First-principles data

zirconium tin carbide MAX phase; optB88-vdW; isotropic shear modulus: 81.3 GPa; isotropic Young's modulus: 202 GPa; isotropic Poisson's ratio: 0.244; elastic constant C11: 228 GPa; elastic constant C12: 69.7 GPa; elastic constant C13: 88.5 GPa; vs lab value: Young's modulus = 178 GPa
smithsonite (zinc carbonate); r²SCAN+D4; isotropic shear modulus: 59.9 GPa; isotropic Young's modulus: 157 GPa; isotropic Poisson's ratio: 0.312; elastic constant C11: 274 GPa; elastic constant C12: 121 GPa; elastic constant C13: 86.7 GPa
pyrochlore ytterbium titanate; DFT (LDA); isotropic shear modulus: 106 GPa; isotropic Young's modulus: 270 GPa; isotropic Poisson's ratio: 0.280; elastic constant C11: 356 GPa; elastic constant C12: 130 GPa; elastic constant C13: 130 GPa
monoclinic lead chromate (P21/c, monoclinic); rev-vdW-DF2; isotropic shear modulus: 21.3 GPa; isotropic Young's modulus: 55.8 GPa; isotropic Poisson's ratio: 0.309; elastic constant C11: 107 GPa; elastic constant C12: 21.4 GPa; elastic constant C13: 30.5 GPa
rock-salt rubidium bromide (Fm-3m, cubic); DFT-r2SCAN; isotropic shear modulus: 7.07 GPa; isotropic Young's modulus: 18.2 GPa; isotropic Poisson's ratio: 0.284; elastic constant C11: 34.4 GPa; elastic constant C12: 3.8 GPa; elastic constant C13: 3.8 GPa; vs lab value: shear modulus = 6.46 GPa (rock salt, single crystal, 295 K, Hill average of single-crystal constants, ultrasonic pulse), Young's modulus = 17 GPa (polycrystal, 298 K), Poisson's ratio = 0.301 (rock salt, single crystal, 300 K, Hill average of measured single-crystal constants, ultrasonic pulse), C11 = 31.4 GPa (NaCl type, single crystal, 298 K), C12 = 4.73 GPa (single crystal, 220 K)
orthorhombic ZnSb (Pbca); r²SCAN0; isotropic shear modulus: 38.5 GPa; isotropic Young's modulus: 94.7 GPa; isotropic Poisson's ratio: 0.231; elastic constant C11: 109 GPa; elastic constant C12: 34.3 GPa; elastic constant C13: 33.4 GPa; vs lab value: shear modulus = 30.6 GPa (polycrystal, 295 K, from ultrasonic speeds and density), Young's modulus = 80.6 GPa (single crystal, 300 K, Hill average of ultrasonic elastic constants), Poisson's ratio = 0.253 (single crystal, 300 K, Hill average of ultrasonic elastic constants)
Ca(OH)2 (P-3m1); PBE0; isotropic shear modulus: 19.1 GPa; isotropic Young's modulus: 46.8 GPa; isotropic Poisson's ratio: 0.228; elastic constant C11: 103 GPa; elastic constant C12: 31.2 GPa; elastic constant C13: 5.4 GPa; vs lab value: shear modulus = 20.9 GPa (single crystal, Brillouin scattering), Young's modulus = 51.4 GPa (single crystal, Brillouin scattering), Poisson's ratio = 0.305, C11 = 102 GPa (single crystal, Brillouin scattering), C12 = 36.18 GPa (portlandite), C13 = 8.9 GPa (single crystal, Brillouin scattering)
MnP-type cobalt monophosphide; MS2; isotropic shear modulus: 117 GPa; isotropic Young's modulus: 291 GPa; isotropic Poisson's ratio: 0.245; elastic constant C11: 360 GPa; elastic constant C12: 122 GPa; elastic constant C13: 104 GPa